We ran optPBE-vdW on Cu2B2SSe3 (C2) and found that its cell volume per atom is 17 Å^3/atom.
When Ba<sub>2</sub>LaNbO<sub>6</sub> (C2/m) (+1% uniaxial strain along [010]) is calculated with r2SCAN meta-GGA, the cell volume per atom is 16 Å^3/atom. As measured, unstrained Ba2LaNbO6 (C2/m) has a volume of 15.61 Å³/atom (300 K, diffraction).
We ran BEEF-vdW on CuNiGe3O8 (Cm) (-1.5% biaxial strain in the (100) plane) and found that its cell volume per atom is 11 Å^3/atom.
We ran DFT (PBEsol) on disodium diselenide (NaSe) (P-1) and found that its cell volume per atom is 27 Å^3/atom.
When MgZnSSe (R3m) is calculated with PET-MAD-S 1.6 (machine-learned potential), the cell volume per atom is 23 Å^3/atom.
We ran MACE-MPA-0 (machine-learned potential) on Sc<sub>6</sub>TeO<sub>12</sub> (R-3) and found that its cell volume per atom is 12 Å^3/atom.
We ran DFT (PBEsol) on Ga<sub>2</sub>BAs<sub>3</sub> (P3m1) and found that its cell volume per atom is 20 Å^3/atom.
When SrCaCl<sub>2</sub> (R-3m) is calculated with optB86b-vdW, the cell volume per atom is 36 Å^3/atom.